{"compound": "Ca6CuPdGa6Sn4", "space_group": "P-62m", "method": "PET-MAD-S 1.6 (machine-learned potential)", "E_form [eV atom⁻¹]": -0.55}
{"compound": "RaSr3S4", "space_group": "Cmmm", "system": "Lu substituting for Sr (site 1 of 2), 1 in 12", "method": "r²SCAN", "theoretical width of the largest electronic gap close to EF [eV]": 2.672, "theoretical energy gap between occupied and unoccupied states [eV]": 0.000}
{"compound": "InAl4As2Sb3", "space_group": "Cm", "system": "(010) surface, 6.4 Å film", "method": "HSE", "mean NN distance [Å]": 2.549, "film thickness (nucleus to nucleus) [Å]": 5.125, "min. internuclear distance [Å]": 2.424}
{"compound": "NbRh3", "space_group": "Pm-3m", "method": "SevenNet-l3i5 (machine-learned potential)", "cell volume per atom [Å³ per atom]": 14.9, "lab value": "volume 14.34 Å³/atom (diffraction)"}
{"compound": "TiBi4", "space_group": "C2/c", "system": "Hf_Ti, 1 out of 6", "method": "r²SCAN+SOC", "remark": "doubtful: it includes the strain energy of another functional's geometry", "substitutional energy [eV]": 0.11}
{"compound": "Pb2CdSeTe2(110) surface", "space_group": "C2/m", "system": "4.2 Å thick film", "method": "HISS", "theoretical minimum direct band gap [eV]": 2.279}
{"compound": "Ag2MnAlS4", "space_group": "I-4", "method": "PBEsol+DMFT", "maximum long-time d-shell magnetic moment in the paramagnetic phase [μ_B]": 4.252, "maximum equal-time d-shell moment [μ_B]": 4.338}
{"compound": "Mn2Ga5(100) surface", "space_group": "P4/mbm", "system": "13.0 Å thick film", "method": "GGA-PBEsol", "vacuum work function [eV]": 4.26}
{"compound": "BaGeOsO6(11-20) surface", "space_group": "P312", "system": "5.2 Å thick film", "method": "HSE", "theoretical bandgap energy [eV]": 3.46}
{"compound": "Ca4PtAu", "system": "(101) thin film, ~12 Å slab cut parallel to the {111} planes of the cubic parent structure", "method": "HSE", "electronic DOS in a window of about ±0.2 eV centered on the Fermi energy [states/eV per atom]": 0.290}
{"compound": "TiSnSe4", "space_group": "P2/c", "system": "two-dimensional structure, number of layers: 1", "method": "HSE06+D3", "E_vac − E_CBM [eV]": 5.26}
{"compound": "ε-indium monoselenide", "system": "Re_In (site 2 of 2), 1 out of 16", "method": "r²SCAN+D3(BJ)", "remark": "doubtful", "substitutional energy [eV]": 4.04}
{"compound": "LaTi2Ga4(100) surface", "space_group": "I4/mmm", "system": "3.4 Å thick film", "method": "PET-MAD-S 1.6 (machine-learned potential)", "surface formation energy [J/m2]": 1.55}
{"compound": "Ba3Nb2O7", "space_group": "I4/mmm", "system": "Fe_Nb, 1 out of 4", "method": "r²SCAN", "electronic DOS in a window of about ±0.4 eV centered on the Fermi energy [states/eV per atom]": 0.187, "spin polarization around the Fermi energy [%]": -44.02, "net spin magnetisation per cell [μ_B]": 3.724, "max. atomic spin moment ms [μ_B]": 3.651}
{"compound": "SrMgGe3(001) surface", "space_group": "Cmcm", "system": "8.1 Å thick film", "method": "HSE", "remark": "doubtful", "vacuum work function [eV]": 3.95}
{"compound": "In4Al3Sb7", "space_group": "Cm", "method": "HSE", "theoretical width of the largest electronic gap close to EF [eV]": 0.904, "theoretical energy gap between occupied and unoccupied states [eV]": 0.904}
{"compound": "RuNi2Pt2Pd", "space_group": "I-4m2", "method": "HSE", "remark": "doubtful", "E_form [eV atom⁻¹]": -0.15}
{"compound": "digallium pentatelluride (Ga2Te5)", "space_group": "I4/m", "system": "Re_Ga, 1 out of 8", "method": "HSE", "lattice constant a [Å]": 8.119, "lattice parameter c [Å]": 6.956, "average distance from the impurity site to the 4 nearest atoms [Å]": 2.576, "change in cell volume per atom [%]": 0.427}
{"compound": "Ir2Co3", "space_group": "I4/mmm", "system": "Fe_Ir, 1 out of 10", "method": "GGA-PBEsol", "electronic DOS in a window of about ±0.4 eV centered on the Fermi energy [states/eV per atom]": 1.240, "spin polarization around the Fermi energy [%]": -26.73, "net spin magnetisation per cell [μ_B]": 25.47, "max. atomic spin moment ms [μ_B]": 2.289}
{"compound": "CdZnSSe", "space_group": "R3m", "system": "neutral Zn vacancy (site 2 of 4), 48-atom cell, from the pure elements", "method": "HSE", "remark": "doubtful: it includes the strain energy of another functional's geometry", "E_f [eV]": 4.83}
{"compound": "Mg3Cd4S6Se", "space_group": "Cm", "system": "Bi_S (site 2 of 6), 1 out of 12", "method": "HSE", "theoretical width of the largest electronic gap close to EF [eV]": 0.996, "theoretical energy gap between occupied and unoccupied states [eV]": 0.996, "net spin magnetisation per cell [μ_B]": 1, "max. atomic spin moment ms [μ_B]": 0.364}
{"compound": "Ba2RhNi2(10-10) surface", "space_group": "R-3m", "system": "3.7 Å thick film", "method": "HSE", "remark": "doubtful: a label or description may not fit the structure that was computed", "vacuum work function [eV]": 2.19}
{"compound": "ZrPtPdIn", "space_group": "F-43m", "system": "Pt_In^×, 32-atom supercell, elemental reference states", "method": "GGA-PBEsol", "E_f [eV]": 0.09}
{"compound": "Ni3RuCo4Si3Ge", "space_group": "Pm", "method": "HSE", "theoretical bandgap energy [eV]": 0.00}